DFT results

wurtzite CdS (space group P63mc)
functional: DFT-LDA
calculated band gap: 0.90 eV
experimental value: band gap 2.4 eV (greenockite)

CsKAgSb (space group P21/m)
functional: DD-PBE0
calculated band gap: 1.72 eV

Ga$_4$GeBi$_2$Se (space group I$\bar{4}$2m, No. 121)
functional: r2SCAN+rVV10+SOC
calculated band gap: 0.00 eV

ordered Ga$_{0.5}$Al$_{0.5}$N (space group P4/nmm, No. 129), strained +1.5% in shear between [110] and [001]
functional: HSE
calculated band gap: 3.36 eV

NbW$_4$Mo (space group C2/m, No. 12)
functional: WC
calculated band gap: 0.00 eV

rock-salt InAs (space group Fm-3m), -4.5% uniaxial strain along [110]
functional: GGA-PBEsol
calculated band gap: 0.00 eV
experimental value: unstrained InAs (zinc blende, F-43m): band gap 0.36 eV

Sc$_2$Co$_3$Ga (space group R$\bar{3}$m, No. 166), -1% uniaxial deformation along [1$\bar{1}$00]
functional: r2SCAN+rVV10
calculated band gap: 0.00 eV

titanium arsenide (TiAs) (space group P6$_3$/mmc, No. 194), at 7.5 gigapascals
functional: r2SCAN-L
calculated band gap: 0.00 eV

silicon carbide (SiC) (space group P4$_2$/mnm, No. 136), -1% uniaxial deformation along [100]
functional: evGW@r2SCAN
calculated band gap: 3.25 eV
experimental value: unstrained SiC (8-layer polytype, P63mc): band gap 2.8 eV (optical)

Ti6MoAlC4 (space group P-6m2)
functional: GGA-PBEsol
calculated band gap: 0.00 eV

NiPbO3 (space group R-3)
functional: PBEsol+DMFT
calculated band gap: 0.45 eV

Ca4O4Br3Cl (space group Cm)
functional: HSE06+D3(BJ)
calculated band gap: 4.89 eV